Computed values

- ordered Cd0.75Hg0.25Se (#26), (110)-oriented surface, 11.3 Å thick film: HSE12s electron affinity χ 4.32 eV
- Sn3AgZr5 (#193), Cd_Ag defect, substitution level 1/4: GGA-PBEsol density of states N(E) averaged over approximately EF ± 0.4 eV 0.740 states/eV per atom
- Ti4Hf3C2N5 (#160), O_N defect (site 2 of 5), x_O = 20%: TM (remark: doubtful: the average over energy may be far from the value at the Fermi level itself, and can even change the other way) density of states N(E) averaged over approximately EF ± 0.4 eV 0.361 states/eV per atom
- ordered Sn0.5Si0.5O2 (#7): r²SCAN (remark: doubtful) mh* (harmonic average over directions) 2.725 m_0
- Ge2Bi2Se5 (#8), (010)-oriented surface, 8.6 Å thick film: HSE calculated VBM–CBM gap 0.70 eV
- Zn6MgTe7 (#160), V_Zn^0 defect (site 2 of 6), 42-atom supercell: HSE calculated largest spacing between adjacent energy levels near the Fermi level 1.802 eV, calculated HOMO-LUMO gap 0.000 eV
- TaHf2Mg3N6 (#12), O_i^0 defect, 36-site supercell, all Δμ = 0 relative to the elemental phases: GGA-PBEsol defect formation energy 0.13 eV
- Hf4PtSe6Te4 (P3m1): LDA (remark: doubtful: it includes the strain energy of another functional's geometry) E_f -0.96 eV atom⁻¹
- Ga4ZrSc (#216), Ti_Zr defect, substitution level 1/4: GGA-PBEsol density of states N(E) averaged over approximately EF ± 0.4 eV 0.426 states/eV per atom
- Sn2CdZnAs4 (#1): r2SCAN+rVV10 (remark: doubtful: the gap is so narrow that the bands may be crossed or inverted) calculated VBM–CBM gap 0.08 eV
- ordered Sn0.4375Si0.5625 (#8): TM calculated HOMO-LUMO gap 0.000 eV
- beta-gallium(II) sulfide, Pb_S defect, substitution level 1/16: r²SCAN (remark: doubtful: the moment doesn't fit the electron count, so bands are partly filled on this k-mesh) net μ_spin per cell 0.625 μB, max. atomic spin moment ms 0.218 μB
- IrIn2 (I4/mcm), (100) surface, 12.8 Å film: HSE calculated VBM–CBM gap 0.00 eV
- NbTa2CrC4 (#160), Mn_Nb defect, substitution level 1/4: HSE12 density of states N(E) averaged over approximately EF ± 0.4 eV 0.208 states/eV per atom, spin polarisation near the Fermi level 12.46 %, net μ_spin per cell 14.34 μB, max. atomic spin moment ms 3.880 μB
- Zn2Cd4S3Te3 (#1), Ag_Cd defect (site 3 of 4), substitution level 1/8: HSE calculated largest spacing between adjacent energy levels near the Fermi level 0.961 eV, calculated HOMO-LUMO gap 0.000 eV
- BeCdGe2As4 (I-4): r²SCAN a-axis length 5.661 Å, unit-cell parameter c 11.20 Å
- AlZn2SrSi (#107): r2SCAN+D3(BJ) E_f -0.34 eV atom⁻¹
- TaVRuAl (F-43m): r²SCAN density of states N(E) averaged over approximately EF ± 0.2 eV 0.068 states/eV per atom, spin polarisation near the Fermi level -53.67 %, max. atomic spin moment ms 2.321 μB
- Ni4TiP2 (#136): GGA-PBEsol (remark: without LO-TO splitting) highest Γ-point phonon frequency 435 1/cm
- Ta2PdS4Te2 (#12): LDA density of states N(E) averaged over approximately EF ± 0.4 eV 0.219 states/eV per atom
- SnSi2 (#10): r²SCAN a-axis length 7.137 Å, b lattice parameter 4.121 Å, unit-cell parameter c 10.05 Å
- ZnAgGd2 (#123), (110)-oriented surface, 7.6 Å thick film: HSE calculated VBM–CBM gap 0.00 eV
- GaMg2 (#189): r²SCAN volume 19.9 Å3/atom; vs expt.: GaMg2 (P-62c): volume 20.15 Å³/atom (diffraction)
- HgCdBeS3 (#156), V_S^0 defect (next to 3 Cd and 1 Hg), 24-atom supercell: r²SCAN average nearest-neighbor outward relaxation at the defect site -0.322 Å, max. displacement of host atoms 1.446 Å